First-principles data

formula & symmetry & system & theory & result & lab value \\
\hline
SrAl6 & P42/mnm & interstitial H & DFT-PBEsol & H–host binding energy for a single guest atom -0.03 eV; volume change on inserting one H atom 1.9 Å3; difference in total cell magnetic moment (with minus without one interstitial H atom) 0.00 μB & - \\
BiRhTe & P31m, trigonal & - & a learned potential, which relaxed it where DFT didn't & MLFF-relaxed volume 23.95 Å³ per atom; MLIP formation energy of the MLIP-relaxed structure -0.280 eV per atom; MLIP hull distance at the MLIP-optimized geometry 145 meV per atom & - \\
TlAsTeO$_{6}$ & P312, trigonal & - & DFT-r2SCAN & ΔE$_{f}$ -1.1 eV per atom & - \\
CuZn$_{2}$ScS$_{4}$ & P3m1, trigonal & - & DFT-r2SCAN & average volume per atom 19 Å³ per atom & - \\
LaIr$_{2}$Ge$_{2}$ & P4/nmm, tetragonal & - & DFT-r2SCAN & calculated energy gap 0.0 eV & band gap 0 eV (a metal, no gap) \\
ZrSnS$_{3}$ & Pnma, orthorhombic & - & DFT-HSE06 & calculated energy gap 1.5 eV & band gap 1.21 eV (powder, optical measurement) \\
half-Heusler ZrRhSb & - & - & DFT-HSE06 & calculated E$_{g}$^dir 2.51 eV & - \\
PdF2-type magnesium difluoride & - & - & DFT-r2SCAN & ΔE$_{f}$ -3.8 eV per atom & MgF2 (sellaite, P42/mnm): formation enthalpy -1124.2 kJ/mol (298.15 K) \\
CsRhGe & P4/nmm, tetragonal & - & DFT-PBE & theoretical density 4.60 g/cm3; decomposition energy (negative if stable) -25 meV per atom; crystal binding energy relative to isolated atoms 3.77 eV per atom; density of states at the Fermi level 0.37 per eV per atom & - \\
W$_{2}$CO$_{2}$(0001) surface & P6$_{3}$/mmc, hexagonal & - & DFT-r2SCAN & surface energy γ 0.0 J/m2 & - \\
MgNi2 & Fd-3m & (111) surface, another cut & DFT-r2SCAN & surface energy γ 1.9 J/m2 & - \\
Si: the Si(001) surface with 1 N and 3 H added, structure d716b6 & - & - & our DFT code (PBEsol) & E − E$_{initial}$ -0.12 eV & - \\
ScPt2In & Fm-3m & - & DFT-r2SCAN & ΔE$_{f}$ -1.0 eV per atom & - \\
diamond NV⁻ (back-site Si) at strain ε = (+1.8, +1.8, 0)% & - & - & VASP (PBE) & longitudinal zero-field splitting 2410 MHz; E 91.6 MHz; ¹³C Fermi contact term at C1 91.4 MHz; ¹³C dipolar hyperfine coupling b at C1 24.0 MHz & - \\
Sr3H2(BH4)2F2 & P-1 & - & DFT-r2SCAN & theoretical density 2.96 g/cm3; decomposition energy (negative if stable) -1 meV per atom; crystal binding energy relative to isolated atoms 3.67 eV per atom & - \\
BaCu$_{2}$O$_{2}$ & I4$_{1}$/amd, tetragonal & - & r2SCAN+rVV10 & magnetic moment per atom 0.0 Bohr magnetons per atom & - \\